Simulation summary

DFT-LDA gives CuAg (space group Fd-3m) a mean atomic volume of 14 Å³/atom.
SevenNet-0 (machine-learned potential) predicts that TaV2Pd9 (space group P-3m1) has a mean atomic volume of 15 Å³/atom.
r²SCAN+D3(BJ) gives BaVAsO6 (space group P312) a mean atomic volume of 14 Å³/atom.
EAM (force field) gives Mo2Co (space group I4/mcm) a mean atomic volume of 14 Å³/atom.
HSE06 hybrid DFT predicts that Zn4RhCu (space group I4/mmm) has a mean atomic volume of 17 Å³/atom.
N12 predicts that GaB2NAs2 (space group P3m1) has a mean atomic volume of 13 Å³/atom.
r²SCAN+SOC predicts that Cs2K2Mg4Sb3As (space group I4mm) has a mean atomic volume of 34 Å³/atom.
PET-OMAD-S (machine-learned potential) predicts that Cd3BeS2Te2 (space group R3m) has a mean atomic volume of 26 Å³/atom.
HSE06 hybrid DFT predicts that Sc3CuIn3Si2 (space group P-62m) has a mean atomic volume of 19 Å³/atom.
Stillinger-Weber (force field) gives Cd3HgSeS2Te (space group Cm) a mean atomic volume of 28 Å³/atom.
DFT (PBEsol) predicts that In3GaPSb3 (space group R3m) (at 1.5 GPa) has a mean atomic volume of 30 Å³/atom.
DFT-LDA gives Ti2ZrVGe2 (space group P-4m2) (-1.5% (001) biaxial strain) a mean atomic volume of 15 Å³/atom.
OFR2 gives BaO4 (space group C2/c) a mean atomic volume of 14 Å³/atom.
r2SCAN meta-GGA gives VPbO2 (space group R-3m) (-1% axial strain in the [11-20] direction) a mean atomic volume of 15 Å³/atom.
DFT (PBEsol) predicts that HgTe (space group F-43m) (+1.2% biaxial strain in the (001) plane) has a mean atomic volume of 35 Å³/atom. When unstrained HgTe (F-43m) is measured, the volume is 33.70 Å³/atom (diffraction).
r2SCAN meta-GGA gives AlB4N5 (space group R3m) (-0.5% (0001) biaxial strain) a mean atomic volume of 7 Å³/atom.
DFT-LDA gives Hf2SiGeO8 (space group I-4m2) a mean atomic volume of 11 Å³/atom.
DFT (PBEsol) predicts that BaCaNi (space group P2_1/m) has a mean atomic volume of 33 Å³/atom.
PET-OMAD-S (machine-learned potential) predicts that Ga2InNSbAs (space group Cm) has a mean atomic volume of 21 Å³/atom.
DFT (PBEsol) gives SrNi2Ga3 (space group P6/mmm) a mean atomic volume of 16 Å³/atom.
DFT (PBEsol) predicts that Hg4OTe3 (space group P3m1) has a mean atomic volume of 30 Å³/atom.
r2SCAN meta-GGA predicts that Sc4Al3InO12 (space group P-1) has a mean atomic volume of 10 Å³/atom.
DFT (PBEsol) gives Fe3NiB2 (space group Fmm2) a mean atomic volume of 9 Å³/atom.
r²SCAN+rVV10 gives NaO3 (space group P2_1) (-1% axial strain in the [001] direction) a mean atomic volume of 13 Å³/atom. As measured, unstrained NaO3 (Imm2) has a volume of 13.33 Å³/atom (diffraction).